PBEsol run on magnesium lead oxide MgPbO2, nanosheet, under an in-plane biaxial strain of -1.5% (remark: doubtful) finished: conduction band minimum below the vacuum level = 1.5 eV
PBEsol run on ordered CsCl0.6Br0.4 (space group Cmmm), ε = +2% along [010], all other strain components zero finished: mean nearest-neighbor separation = 3.579 Å, shortest Cl nearest-neighbour distance = 3.553 Å, longest Cl–X distance (X = first-shell neighbor) = 3.645 Å
r²SCAN run on barium zinc fluoride BaZnF4 (space group Cmc2_1) finished: longest Ba–X distance (X = first-shell neighbor) = 3.001 Å
PBE run on ordered Ga0.5Al0.5P (space group R3m), with the lattice vectors of GaAlAs2 finished: mean nearest-neighbor separation = 2.482 Å, average of the 4 shortest interatomic distances from the P site = 2.486 Å
rigid-ion Morse (force field) run on SiO2 (space group P6422), +4.5% biaxial strain in the (0001) plane finished: mean atomic volume = 14 Å3/atom; vs measured: unstrained SiO2 (P6222): volume = 13.23 Å³/atom (diffraction)
rev-vdW-DF2 run on BN (space group Fmm2), biaxial ε∥ = -3.6%, (010) plane finished: lowest Γ-point phonon frequency excluding acoustic modes (imaginary reported as negative) = 714.2 1/cm
HSE06@PBE run on B20 RuGe (space group P2_13) finished: calculated minimum vertical band gap = 0.502 eV; vs measured: band gap = 0.15 eV (B20 cubic, ceramic, electrical resistivity)
LAK run on scandium cobalt germanide Sc3Co2Ge3 (space group Cmcm), biaxial ε∥ = -2%, (001) plane finished: average DOS within approximately ±0.4 eV of the Fermi level = 0.550 states/eV per atom
PBE run on MoSiC2 (space group P-4m2) finished: formation energy from the elements = 0.4 eV atom⁻¹
HSE06@PBE run on ordered Mg0.5Cd0.5SnO3 (space group Pmn2_1) finished: calculated minimum vertical band gap = 3.172 eV
PET-OMAD-S (machine-learned potential) run on ordered TaSi0.5Ge0.5 (space group Pmmm) finished: mean atomic volume = 16 Å3/atom
vdW-DF-C09 run on Ti-Ta-Al compound TiTa2Al9 (space group Fmmm), biaxial ε∥ = +1.5%, (001) plane finished: average DOS within approximately ±0.4 eV of the Fermi level = 0.269 states/eV per atom
r²SCAN run on ordered Sn0.1Si0.4Ge0.5 (space group I-4), -0.8% strain applied along the [001] axis finished: cell parameter a = 8.948 Å, cell length c = 5.611 Å, crystallographic density Dx = 4.393 g/cm^3, mean nearest-neighbor separation = 2.420 Å, shortest Si nearest-neighbour distance = 2.396 Å, longest Si–X distance (X = first-shell neighbor) = 2.418 Å
rSCAN run on P2O3 (space group P4_2/mcm) finished: average DOS within approximately ±0.2 eV of the Fermi level = 0.169 states/eV per atom
rev-vdW-DF2 run on AlB2N3 (space group Cmcm) finished: cell parameter a = 2.677 Å, lattice constant b = 14.38 Å, cell length c = 6.529 Å, crystallographic density Dx = 2.396 g/cm^3, mean nearest-neighbor separation = 1.492 Å, shortest Al nearest-neighbour distance = 1.723 Å
PBE+U run on PbVGe2O7 (space group Ama2) finished: mean atomic volume = 15 Å3/atom